{"formula": "pyrochlore O7Ti2Y2", "xc": "rev-vdW-DF2", "remark": "without LO-TO splitting", "highest zone-center phonon frequency [cm⁻¹]": 764}
{"formula": "Fe2Ge3", "sg": "P-4c2, No. 116", "xc": "r2SCANh", "calculated least direct gap [eV]": 0.54}
{"formula": "cubic Mg2Sn", "xc": "r2SCAN+D4", "lattice constant a [Å]": 6.737, "expt.": "a = 6.779 Å (cubic)"}
{"formula": "pyromorphite (ClO12P3Pb5)", "xc": "LDA", "remark": "of the electrons alone, at long wavelengths", "refractive index": 2.14, "birefringence": 0.00446, "expt.": "refractive index = 2.06 (pyromorphite, at 589 nm, single value), size of the birefringence = 0.012 (pyromorphite, at 589 nm)"}
{"formula": "B8Cd12Ge17O58", "sg": "P-4, No. 81", "case": "at the r2SCAN geometry", "xc": "G₀W₀@HSE06", "calculated band gap [eV]": 5.00, "expt.": "B8Cd12Ge17O58 (phase not stated): band gap = 4.27 eV (powder)"}
{"formula": "CInTi2 MAX phase", "xc": "rev-vdW-DF2", "volume [Å³ per atom]": 14.9}
{"formula": "GaPd2", "sg": "Pnma, No. 62", "xc": "r2SCAN-L", "formation energy [eV per atom]": -0.60, "expt.": "formation enthalpy = -193 kJ/mol (give or take 0.021, by high-temperature direct synthesis calorimetry)"}
{"formula": "wurtzite-derived BeN2Si", "xc": "rVV10", "elastic constant C33 [GPa]": 503, "elastic constant C44 [GPa]": 156, "elastic constant C66 [GPa]": 183}
{"formula": "Ba2In2Se5", "sg": "Pbca, No. 61", "xc": "rVV10", "calculated band gap [eV]": 1.14}
{"formula": "La3Se4", "sg": "I-43d", "xc": "revTPSS", "lattice constant a [Å]": 9.038, "expt.": "a = 9.048 Å (Th3P4 type)"}
{"formula": "Be4Si2O7(OH)2", "sg": "Cmc21", "xc": "PBE0", "isotropic shear modulus [GPa]": 78.8, "isotropic Young's modulus [GPa]": 177, "isotropic Poisson's ratio": 0.123, "elastic constant C11 [GPa]": 238, "elastic constant C12 [GPa]": 13.8, "elastic constant C13 [GPa]": 27.2}
{"formula": "half-Heusler LiCdP", "sg": "F-43m", "case": "on the r2SCAN structure", "xc": "HSE06", "calculated band gap [eV]": 1.41, "expt.": "band gap = 1.3 eV (half-Heusler)"}
{"formula": "Li2MoO3(TeO3)", "sg": "P21/c", "xc": "revPBE", "formation energy [eV per atom]": -1.68}
{"formula": "CuAs2O4", "sg": "P42/mbc", "xc": "HSE06", "volume [Å³ per atom]": 15.7, "expt.": "volume = 14.65 Å³/atom (diffraction)"}
{"formula": "SbTeI", "sg": "C2/m", "xc": "B3LYP", "remark": "it relaxed far from the starting structure", "calculated least direct gap [eV]": 2.20}
{"formula": "Cr5Si3", "sg": "I4/mcm, No. 140", "xc": "HSE06", "spin moment of Cr [μB]": 3.22, "spin moment of Si [μB]": 0.00}